| Compound | Symmetry | System | Functional | Volume per atom [Å³/atom] | experiment |
|---|---|---|---|---|---|
| diamond cubic Si | Fd-3m | no spin | r²SCAN+rVV10 | 20 | Si (Fd-3m): volume 20.02 Å³/atom (diffraction) |
| TiV$_{5}$ | P$\bar{1}$, No. 2 | - | DFT-r2SCAN | 14 | - |
| Hf$_{3}$O$_{10}$Ra$_{4}$ | I4/mmm, No. 139 | - | DFT-r2SCAN | 16 | - |
| Zr4Ir | P-421c | - | DFT-r2SCAN | 22 | - |
| Zn3MnS4 | P3m1 | - | DFT-r2SCAN | 20 | - |
| CoFeMn$_{6}$ | P4/mmm, No. 123 | - | DFT-r2SCAN | 13 | - |
| RbScTe$_{2}$ | R$\bar{3}$m, No. 166 | - | r²SCAN+rVV10 | 34 | - |
| Fe$_{3}$Ga$_{4}$Sc$_{2}$ | Cmc2$_{1}$, No. 36 | no spin | DFT-r2SCAN | 15 | - |
| Th2Tc2C3 | C2/m | - | DFT-r2SCAN | 15 | - |
| Ag$_{2}$AlBO$_{4}$ | I$\bar{4}$, No. 82 | - | DFT-r2SCAN | 11 | - |
| BeCaO$_{2}$ | I$\bar{4}$2d, No. 122 | - | DFT-r2SCAN | 10 | - |
| MgO$_{3}$Pb | R3c, No. 161 | - | DFT-r2SCAN | 12 | - |
| Mg$_{2}$Rh | I4/mmm, No. 139 | - | optB86b-vdW | 17 | - |
| MnN$_{2}$O$_{6}$ | Pa$\bar{3}$, No. 205 | - | r²SCAN+U | 12 | volume 11.85 Å³/atom (diffraction) |
| Cu$_{4}$ErHg | F$\bar{4}$3m, No. 216 | - | DFT-r2SCAN | 15 | - |
| monoclinic Ge$_{2}$In$_{2}$O$_{7}$ | - | - | DFT-HSE06 | 13 | volume 12.73 Å³/atom (300 K, diffraction) |
| NaO$_{4}$ScSn | Pmc2$_{1}$, No. 26 | - | DFT-r2SCAN | 12 | - |
| CO$_{5}$Ti$_{4}$ | C2/m, No. 12 | - | DFT-r2SCAN | 11 | - |
| Ba$_{3}$Co$_{10}$O$_{17}$ | R$\bar{3}$m, No. 166 | - | DFT-r2SCAN | 11 | volume 11.20 Å³/atom (296 K, diffraction) |
| Cu$_{3}$Ni$_{4}$O$_{12}$Sc | Im$\bar{3}$, No. 204 | - | DFT-r2SCAN | 9 | - |
| La3VO6 | Cmc21 | - | DFT-HSE06 | 16 | - |
| ordered Ba$_{0.5}$Ca$_{0.5}$SnO$_{3}$ | P4/mmm, No. 123 | - | DFT-r2SCAN | 14 | - |
| CeGaNi$_{4}$ | Cmmm, No. 65 | - | DFT-r2SCAN | 14 | - |
| CuGeHf | I4/mmm, No. 139 | - | DFT-r2SCAN | 16 | - |
| Li$_{7}$O$_{6}$Ta | R3, No. 146 | - | DFT-r2SCAN | 9 | - |
| P2Se5 | Fdd2 | - | r²SCAN+rVV10 | 29 | P2Se5 (P21/c): volume 26.97 Å³/atom (295 K, diffraction) |
| Co$_{8}$H | P$\bar{3}$m1, No. 164 | - | DFT-r2SCAN | 10 | - |
| P2-type CoNaO$_{2}$ | - | - | DFT-r2SCAN | 9 | - |
| B$_{3}$Ni$_{4}$ | Pnma, No. 62 | - | DFT-r2SCAN | 8 | volume 8.36 Å³/atom (diffraction) |
| MnCu3 | Pm-3m | - | DFT-r2SCAN | 12 | - |
| AsCdNa | Pnma, No. 62 | - | r²SCAN+rVV10 | 22 | volume 22.71 Å³/atom (diffraction) |
| As$_{2}$GaLiNa$_{2}$ | Cmce, No. 64 | - | DFT-HSE06 | 21 | volume 20.82 Å³/atom (diffraction) |